DFT results

- vacancy-ordered double perovskite cesium tin(IV) iodide: r2SCAN+D3 formation energy -1.1 eV/atom
- monazite-type lanthanum vanadate: r2SCAN formation energy -3.2 eV/atom
- barium magnesium tantalate [P-3m1]: PBE+D3 formation energy -3.1 eV/atom
- L12 Rh3Ta [Pm-3m]: PBEsol formation energy -0.6 eV/atom
- barium tetratitanate [Pmmn]: BLYP formation energy -3.2 eV/atom
- rhombohedral germanium telluride: r2SCAN+rVV10 formation energy 0.0 eV/atom; vs lab value: formation enthalpy -49.5 kJ/mol (powder, 298 K)
- Pr2Te4O11 [C2/c]: rVV10 formation energy -2.0 eV/atom
- Au2Ho [I4/mmm]: vdW-DF2 formation energy -1.0 eV/atom
- calcium iodide [P-3m1]: r2SCAN+D4 formation energy -1.9 eV/atom; vs lab value: formation enthalpy -533.5 kJ/mol, or -1.843 eV/atom (single crystal, 298 K)
- zinc phosphorus trisulfide [C2/m]: r2SCAN formation energy -0.5 eV/atom
- ThSi2-type barium digermanide: r2SCAN formation energy -0.6 eV/atom
- beta-magnesium molybdate: r2SCAN+D4 formation energy -2.5 eV/atom; vs lab value: formation enthalpy -329.9 kcal/mol, or -2.384 eV/atom (298 K)
- lawrencite (ferrous chloride): revPBE+D3 (remark: D3 may have made this false) formation energy -0.9 eV/atom; vs lab value: formation enthalpy -341.8 kJ/mol, or -1.181 eV/atom (298 K, review of thermochemical data)
- ErPdBi [F-43m]: revPBE formation energy -0.9 eV/atom
- yttrium indium oxide [P63cm]: r2SCANh formation energy -2.9 eV/atom
- C11b tungsten disilicide: BEEF-vdW, with its ensemble's spread formation energy -0.3 eV/atom; vs lab value: formation enthalpy -92.9 kJ/mol (tetragonal)
- MnP-type nickel monosilicide: MS2 formation energy -0.4 eV/atom; vs lab value: formation enthalpy -85.3 kJ/mol (298 K)
- orthorhombic tungsten ditelluride: r2SCAN+D3 formation energy -0.1 eV/atom; vs lab value: formation enthalpy -38 kJ/mol, or -0.131 eV/atom (single crystal, 298.15 K, fluorine combustion calorimetry)
- inverse spinel copper ferrite [Imma]: RPBE formation energy -0.9 eV/atom; vs lab value: CuFe2O4 (phase not stated): formation enthalpy -231.35 kcal/mol (298 K)
- Hg3Tl2S4 [C2/c]: r2SCAN-L formation energy -0.3 eV/atom
- anti-CdI2-type tantalum hemicarbide: r2SCAN0 formation energy -0.8 eV/atom; vs lab value: formation enthalpy -51 kcal/mol (298 K)
- CuSCN [Pbca]: PBEsol formation energy 0.2 eV/atom
- BiRbGeS4 [P21/c]: LAK formation energy -0.8 eV/atom
- Sb2O3 [Fd-3m]: MACE-MPA-0 (a learned potential that was trained on PBE), at its own relaxed structure and not DFT's formation energy -1.3 eV/atom; vs lab value: formation enthalpy -708.8 kJ/mol (cubic, 298 K)